With GGA-PBEsol, we obtain for h-magnesium oxide (P6<sub>3</sub>/mmc, #194) a V/N of 11.1 Å³ per atom. Experimentally, MgO (Fm-3m) has a volume of 9.34 Å³/atom (296 K, diffraction).
Calculations on Ba2AuO4 (I4/mmm) with DFT-LDA yield a V/N of 15.5 Å³ per atom.
Calculations on In<sub>2</sub>Ga<sub>2</sub>S<sub>3</sub>Se (P3m1, #156) (at 4.5 GPa) with HSE06+D3 yield a V/N of 22.3 Å³ per atom.
Calculations on Cd<sub>6</sub>S<sub>5</sub>Te (P3m1, #156) with PBEsol+U yield a V/N of 26.3 Å³ per atom.